Simulation summary

r²SCAN run on Ba4AuCrO6 in Cmcm finished: magnetic moment = 0.0 Bohr magnetons per atom
PBE+U run on RbSbV₂O₇ in P2/c, #13 finished: magnetic moment = 0.2 Bohr magnetons per atom
HSE03 run on LiFeO₂ in R3̄m, #166 finished: magnetic moment = 0.2 Bohr magnetons per atom
PW91 run on InGaCuO4 in R3m finished: magnetic moment = 0.1 Bohr magnetons per atom
GGA-PBE run on Mn₄HgO₈ in C2/m, #12, fixed Mn₄ZnO₈ cell finished: magnetic moment = 0.1 Bohr magnetons per atom
GGA-PBE run on Fe3P2O10 in C2/m, +1% uniaxial strain along [100] finished: magnetic moment = 0.8 Bohr magnetons per atom
GGA-PBE run on VPtS₄ in P2/m, #10, pressurized to 0.5 GPa finished: magnetic moment = 0.2 Bohr magnetons per atom
PBE+U run on NaCrSe₂ in R3̄m, #166, +2% (0001) biaxial strain finished: magnetic moment = 0.8 Bohr magnetons per atom; vs measured: unstrained NaCrSe2 (R-3m): saturation moment per atom 0.75 μB (single crystal, in a saturating field, 2 K, SQUID magnetometry)
GGA-PBE run on MgCoNi in Amm2, #38 finished: magnetic moment = 0.6 Bohr magnetons per atom
GGA-PBE run on AlTa3Co8 in P3m1 finished: magnetic moment = 0.1 Bohr magnetons per atom
GGA-PBE run on BaPt₂Ni₂As₆ in C2/c, #15 finished: magnetic moment = 0.0 Bohr magnetons per atom
PBE+U run on SrFeBO4 in Ccc2 finished: magnetic moment = 0.0 Bohr magnetons per atom